Computed values

coesite (SiO2) [C2/c, no. 15] was studied in MACE-MPA-0+D3(BJ) (machine-learned potential), where its volume per atom equals 11.6 Å³/atom. As measured, it has a volume of 11.39 Å³/atom (diffraction).

Within rVV10, Ge5Si7 [Pmm2, no. 25] is found to have a calculated energy band gap of 0.46 eV.

NiCo2Ta [Pmm2, no. 25] was studied in DFT (PBE), where its near-Fermi-level density of states (DOS, window half-width ≈ 0.2 eV) equals 0.844 states/eV per atom, its average band velocity magnitude at E_F equals 2.737 10⁵ m/s and its spin polarization ratio near the Fermi energy equals -40.67 %.

Within DFT (PBE), Sn4RuMg [I4/mcm, no. 140] ((001)-plane biaxial strain: +2.4%) is found to have a unit cell dimension a of 7.015 angstrom, a c-axis lattice parameter of 11.26 angstrom, a crystal density of 7.195 g/cm3, a mean nearest-neighbor separation of 2.888 angstrom, a minimum first-shell distance around Ru of 2.815 angstrom and a longest Ru–neighbour distance in the first coordination sphere of 2.924 angstrom. Experimentally, unstrained Sn4RuMg (I4/mcm) has a = 6.747, c = 11.181 Å (diffraction).

Within SevenNet-l3i5 (machine-learned potential), Tl3BiSe3 [R3m] is found to have a wavenumber of the lowest-lying optical phonon at the Brillouin zone centre (negative if imaginary) of 24.89 cm^-1.

Within DFT (PBE), LiBiI4 [C2/m] is found to have a calculated energy band gap of 1.95 eV.

Within HSE06 hybrid DFT, ordered W0.5Mo0.5S0.5Se1.5 [P3m1, no. 156] is found to have a calculated E_g (direct) of 1.500 eV.

LiMg7 [P-6m2] was studied in DFT (PBEsol), where its calculated energy band gap equals 0.00 eV.